DFT results

With DFT (LDA), we obtain for titanium replacing indium (TiIn) in AlInSe3 (space group Cc, No. 9) (1/6 substitution) a net spin moment of the cell of 0.979 μB and a largest spin moment on one atom of 0.906 μB.

With TM, we obtain for RhNb (space group P4/mmm, No. 123) a density of states within about 0.2 eV of the Fermi level of 0.827 states/eV per atom and a mean Fermi velocity of 6.062 10⁵ m/s.

Calculations on GeC2N4 (space group Pn-3m, No. 224) with DFT-PBEsol (remark: doubtful: two programs disagree under PBEsol) yield a formation energy of 0.2 eV/atom.

Calculations on neutral interstitial indium (In_i) in In3Se2S2 (space group R3m, No. 160) (28-atom supercell, referenced to the pure elements) with DFT (LDA) (remark: doubtful: it includes the strain energy of another functional's geometry) yield a formation energy of -0.5 eV.

With SCAN+rVV10, we obtain for CsPbCO3F (space group P-6m2) a calculated widest gap near the Fermi level of 3.849 eV and a calculated gap between filled and empty levels of 3.849 eV. When CsPbCO3F (P-6m2) is measured, the band gap is 4.1 eV (experimental value quoted from Tran et al. 2014).

Calculations on a 2D sheet of GaInSe3 (space group Cmc21, No. 36) (2 layers thick) with r²SCAN+D3(BJ) yield a mean distance to the nearest neighbour of 2.459 Å, a height between the outermost atoms of 17.66 Å and a mean spacing of the layers of 10.12 Å.

Calculations on the lead sulfide (11-20) surface (space group P63/mmc, No. 194) (8.1 Å thick film) with HSEsol yield a calculated band gap of 1.4 eV. When bulk PbS (Fm-3m) is measured, the band gap is 0.4 eV (bulk).

With DD-r²SCANH, we obtain for strontium indium sulfide (space group I422, No. 97) a median energy of the optical transitions of 7.481 eV.

Calculations on the Zn3AuMg4 (10-10) surface (space group R-3m, No. 166) (4.0 Å thick film) with HSE03 yield a calculated band gap of 0.0 eV.

Calculations on antimony replacing arsenic (SbAs) (6-fold site) in ZnCaSrAs2 (space group Cmc21, No. 36) (1/12 substitution) with DFT-r2SCAN yield a lattice constant a of 4.300 Å, a lattice constant b of 16.81 Å, a lattice constant c of 7.037 Å, a mean distance from the doped site to its 2 nearest neighbours of 2.673 Å and a change in volume per atom of 1.359 %.

With TM, we obtain for molybdenum replacing manganese (MoMn) (site 1 of 2) in Rh2Mn3Se8 (space group C2/m, No. 12) (1/6 substitution) (remark: not the ground state; doubtful: it includes the strain energy of another functional's geometry) a substitution energy of 1.6 eV.

With B1WC, we obtain for a neutral vacancy on the bromine sublattice (VBr) (site 2 of 2) in BiLi2NaBr6 (space group R3, No. 146) (40 atoms per supercell) a calculated gap between filled and empty levels of 1.865 eV, a net spin moment of the cell of 1 μB and a largest spin moment on one atom of 0.412 μB.

With BLYP, we obtain for the ScYGe2 (010) surface (space group Pmc21, No. 26) (5.6 Å thick film) (remark: doubtful: it includes the strain energy of another functional's geometry) a surface energy of 1.0 J/m2.

Calculations on a (110) surface slab of Cu4Pd4Mn (thickness t ≈ 11 Å (ordered-cell indices), Ag substitution at the outermost Cu sites) with DFT-PBEsol yield a density of states within about 0.2 eV of the Fermi level of 0.447 states/eV per atom, a spin polarisation near the Fermi level of 0.12 % and a largest spin moment on one atom of 3.731 μB.

With r²SCAN+rVV10, we obtain for B substituting for C in Ni3AuC (space group Pm-3m) (1 in 7) a substitution energy of -0.2 eV.

With vdW-DF-cx, we obtain for AlAu (space group P4/nmm, No. 129) (remark: doubtful: it includes the strain energy of another functional's geometry) a formation energy of -0.4 eV/atom. Measurements on AlAu (phase not stated) find a formation enthalpy of -77.4 kJ/mol, or -0.401 eV/atom (assumed ordered).

Calculations on a (10-10) surface slab of Al3Pd2RhHf3 (thickness t ≈ 12 Å (ordered-cell indices), Li substitution at the outermost Pd sites) with HISS yield a work function of 3.6 eV.

Calculations on a neutral nitrogen interstitial defect (N_i) in In3RhMg2 (space group Pmma, No. 51) (24 atoms per supercell) with DFT-PBEsol yield a density of states within about 0.4 eV of the Fermi level of 0.328 states/eV per atom.

With DFT (LDA), we obtain for NiCs2H4 (space group I4/mmm, No. 139) a lowest optical phonon at the zone centre (negative if imaginary) of 28.49 cm⁻¹.

With r²SCAN+rVV10, we obtain for Hf substituting for Bi in a sheet of NiBi2F8 (1 in 6) (remark: not the ground state) a net spin moment of the cell of 5 μB and a largest spin moment on one atom of 1.537 μB.

With DFT-r2SCAN, we obtain for gold replacing palladium (AuPd) (site 2 of 2) in D022 Pd3Ta (1/27 substitution) a substitution energy of 0.5 eV.

With DFT (LDA), we obtain for the (10-10) surface of NbTi2C3 (space group P-3m1) (10.7 Å film) a density of states within about 0.2 eV of the Fermi level of 0.310 states/eV per atom.

With DFT-r2SCAN, we obtain for a neutral vacancy on the nitrogen sublattice (VN) (6-fold site) in MnCa3N3 (space group Cmcm, No. 63) (56 atoms per supercell) (remark: doubtful) a net spin moment of the cell of 0.334 μB and a largest spin moment on one atom of 2.556 μB.

Calculations on Y2SeSTe (space group Imm2, No. 44) with HSE12 yield a shear modulus (Hill average) of 23.87 GPa, a Young's modulus (Hill average) of 61.05 GPa, an energy of mixing from Y2Se2Te and Y2S2Te in the Immm structure of 12.47 meV/atom, a Poisson's ratio (Hill average) of 0.279, a longitudinal speed of sound in a polycrystal of 4.186 km/s and a transverse speed of sound in a polycrystal of 2.318 km/s.

With HSE06+D3(BJ), we obtain for SbP3 (space group R3m, No. 160) a calculated band gap of 0.0 eV.

With DFT-PBEsol, we obtain for Rh11AlTa4 (space group I4/mmm, No. 139) a density of states within about 0.4 eV of the Fermi level of 0.507 states/eV per atom.

With HSE12s, we obtain for the ZnCsAs (010) surface (space group C2/m, No. 12) (10.4 Å thick film) an ionization potential of 3.6 eV.

With DFT-r2SCAN, we obtain for Ga2SeTe2 (space group Cm, No. 8) a lattice constant a of 7.269 Å, a lattice constant b of 12.24 Å and a lattice constant c of 4.145 Å.

With DFT-HSE06, we obtain for the (001) surface of NiAu2 (space group C2/m) (13.4 Å film) (remark: doubtful: it includes the strain energy of another functional's geometry) a surface energy of 0.9 J/m2.

With DFT-PBEsol, we obtain for a (10-11) surface slab of Ni6Nb2Ta5 (thickness t ≈ 8 Å (ordered-cell indices), V substitution at the outermost Nb sites) a mean distance to the nearest neighbour of 2.480 Å, a height between the outermost atoms of 7.521 Å and a distance from a replaced site to the nearest atom of the rest of the film of 2.599 Å.

Calculations on silver replacing magnesium (AgMg) in Cd3MgS2Se2 (space group R3m, No. 160) (1/4 substitution) with PBEsol+D3 (remark: doubtful: the moment doesn't fit the electron count, so bands are partly filled on this k-mesh) yield a net spin moment of the cell of 0.518 μB and a largest spin moment on one atom of 0.135 μB.

With PET-OMat-S (machine-learned potential), we obtain for the (100) surface of alpha-V2O5 (space group Pmmn) (8.8 Å film) a surface energy of 0.6 J/m2.